Computed values

HfWO5 (Pm) | r2SCAN | volume: 12.9 Å³ per atom
Ga2ScN3 (P6_3mc), +2.4% uniaxial strain along [11-20] | CHGNet 0.3.0+D3(BJ) (machine-learned potential) | volume: 12.4 Å³ per atom
α-quartz GeO2 (P3121) | rigid-ion Morse (force field) | volume: 16.6 Å³ per atom; vs expt.: volume = 13.53 Å³/atom (diffraction)
calcite CaCO3 (R-3c), +1.6% biaxial strain in the (0001) plane | PET-OMat-S (machine-learned potential) | volume: 12.8 Å³ per atom; vs expt.: unstrained CaCO3 (R-3c): volume = 12.27 Å³/atom (diffraction)
Sr2CrN3 (P-1), at 3 GPa | MS2 | volume: 15.1 Å³ per atom; vs expt.: Sr2CrN3 (P-1) at ambient pressure: volume = 15.60 Å³/atom (173 K, diffraction)
TaNb3N4 (P-6m2) | optB86b-vdW | volume: 11.0 Å³ per atom
rock-salt lanthanum phosphide (Fm-3m) | AM05 | volume: 26.8 Å³ per atom; vs expt.: volume = 27.18 Å³/atom (diffraction)
Gd2Co3Zn9 (Cmcm) | PBE+U | volume: 16.0 Å³ per atom
MoV3O8 (C2/m) | r2SCAN | volume: 10.2 Å³ per atom
ZnMgSeTe (P3m1) | RPBE | volume: 29.7 Å³ per atom
GaVC2 (P3m1) | PET-OMAD-S (machine-learned potential) | volume: 11.9 Å³ per atom
TaRuP2 (Pmm2) | PET-MAD-S 1.6 (machine-learned potential) | volume: 14.6 Å³ per atom
hexagonal gallium phosphide, +2% biaxial strain in the (10-10) plane | CHGNet 0.3.0 (machine-learned potential) | volume: 21.0 Å³ per atom; vs expt.: unstrained GaP (F-43m): volume = 20.24 Å³/atom (diffraction)
thallium gallium diselenide (I4/mcm) | PET-OMAD-S (machine-learned potential) | volume: 25.3 Å³ per atom; vs expt.: volume = 26.01 Å³/atom (diffraction)
Co2NiSi6 (Immm) | CHGNet 0.3.0 (machine-learned potential) | volume: 12.9 Å³ per atom
ordered Cd0.5Zn0.5Se (R3m) | Stillinger-Weber (force field) | volume: 25.1 Å³ per atom
Ru2GeSi (P21), +1.6% uniaxial strain along [010] | MACE-MPA-0 (machine-learned potential) | volume: 14.0 Å³ per atom
FeZn7Ge4O16 (P-1) | PBE+U | volume: 12.0 Å³ per atom
K4CdP2 (R-3m) | PBE | volume: 36.9 Å³ per atom
Ge3Si3N8 (R3), -0.8% biaxial strain in the (10-10) plane | PET-OMat-S (machine-learned potential) | volume: 10.6 Å³ per atom
indium antimonide (P6_3/mmc) | PBEsol | volume: 27.7 Å³ per atom; vs expt.: InSb (F-43m): volume = 33.85 Å³/atom (diffraction)
iron (I4/mmm) | PBE | volume: 10.9 Å³ per atom; vs expt.: Fe (Im-3m): volume = 11.77 Å³/atom (300 K, diffraction)
ordered Sc0.5Al0.5N (Cm), -1.5% uniaxial strain along [001] | r2SCAN | volume: 12.0 Å³ per atom
SrCaSTe (R3m) | PBE | volume: 30.1 Å³ per atom
MnCoW2O8 (P2), -2.25% uniaxial strain along [001] | CHGNet 0.3.0 (machine-learned potential) | volume: 11.8 Å³ per atom
ThSbSe (P4/nmm) | PBEsol | volume: 25.8 Å³ per atom
Hf2ZrSnSe8 (I-42m) | PBE | volume: 24.5 Å³ per atom
HfGeO4 (I41/a), +1.5% uniaxial strain along [110] | r2SCAN | volume: 10.4 Å³ per atom; vs expt.: unstrained HfGeO4 (I41/a): volume = 10.34 Å³/atom (diffraction)
In2AlN3 (Cmc21), +1.5% biaxial strain in the (100) plane | PBEsol | volume: 13.8 Å³ per atom
ordered Zr0.25Ti0.75O2 (P-4m2), +0.75% uniaxial strain along [110] | GFN1-xTB (tight binding) | volume: 11.0 Å³ per atom
SnHfO4 (Pnc2) | PET-OMat-S (machine-learned potential) | volume: 12.4 Å³ per atom
ZrO2 (Pca21), +1% biaxial strain in the (001) plane | rigid-ion Morse (force field) | volume: 11.6 Å³ per atom; vs expt.: unstrained ZrO2 (Pca21): volume = 11.28 Å³/atom (diffraction)